Simulation summary

compound, symmetry, system, theory, remark, calculated band gap [eV], measured
Ba2PbGeO6, "P4/mmm, #123", -, r2SCAN+rVV10, -, 0.00, -
VTaSe4, "P-6m2, #187", "(0001) biaxial strain, ε = -3%", PBE+D3(BJ), -, 0.00, -
wurtzite Si0.5Ge0.5, -, "(0001) biaxial strain, ε = +3%", HSE, -, 0.55, "Si0.5Ge0.5 (alloy, amorphous): optical gap 1.45 eV (film, hydrogenated a-Si,Ge:H, about 50 at.% Ge, glow discharge, Tauc plot)"
Al5P3As2, R3m, -, PBE+D3(BJ), -, 1.41, -
Ta2Nb3C2N3, Amm2, +2.4% biaxial strain in the (001) plane, r²SCAN, -, 0.00, -
ordered Sn0.2Si0.3Ge0.5, "I-4m2, #119", -, GGA-PBEsol, doubtful: the gap is so narrow that the bands may be crossed or inverted, 0.04, -
Na2LiSbO4, "P-6m2, #187", -, PBE+D4, -, 0.00, -
ordered Cd0.2Zn0.8S, "R3m, #160", -, GGA-PBEsol, -, 1.54, "Cd0.2Zn0.8S (alloy, F-43m): band gap 3.25 eV (film, 190 nm, optical absorption)"
VN, "I4/mmm, #139", -, GGA-PBEsol, -, 0.00, "VN (NaCl type, Fm-3m): band gap 0 eV (a metal, no gap)"
Ga2BAl3N6, "P31m, #157", "(0001) biaxial strain, ε = +2%", HSE06@PBE, -, 4.35, -
ordered Ga1.5Al0.5O3, "Cm, #8", "+3% biaxial strain parallel to (001), zero out-of-plane strain", GGA-PBE, -, 2.26, "Ga1.5Al0.5O3 (alloy, monoclinic beta, C2/m): band gap 5.15 eV (film, XPS energy loss onset)"
cubic CsSrBr3, Pm-3m, -, HSE06@PBE, -, 5.41, -
h-BN, "P6_3/mmc, #194", -, PBE0, -, 5.57, "band gap 5.96 eV (hexagonal, indirect)"
ordered Hf0.4Zr0.6O2, "R-3m, #166", -, r²SCAN, -, 3.95, -
TaVO5, "I4mm, #107", -, HSE, -, 1.35, -
NbW2, "I4/mmm, #139", "(001) biaxial strain, ε = +0.8%", GGA-PBE, -, 0.00, -
ordered PbS0.5Se0.5, "R-3m, #166", -, PBE0, -, 1.31, "PbS0.5Se0.5 (alloy, Fm-3m): band gap 0.33 eV (300 K)"
orthorhombic tridymite (SiO2), "C222_1, #20", "+2.4% biaxial strain parallel to (001), zero out-of-plane strain", HSE06@PBE, -, 7.25, unstrained SiO2 (amorphous): band gap 8.8 eV (photoconductivity threshold taken as the gap)
KHF2, "I4/mcm, #140", "under uniaxial strain of +1.5% in the [100] direction, other dimensions fixed", LDA, -, 7.18, -
HgP4, "P2_1/c, #14", -, HSE, -, 1.25, -
MoSbI, "P-6m2, #187", -, RPBE, -, 0.00, -
HfFeNO, "R3m, #160", -, LDA, -, 0.00, -
HfSnSi2O8, "I-4m2, #119", -, PBE0@PBE, -, 5.15, -
ordered In0.875Ga0.125As0.125Sb0.875, "R3m, #160", +2.4% uniaxial deformation along [0001], GGA-PBE, -, 0.00, -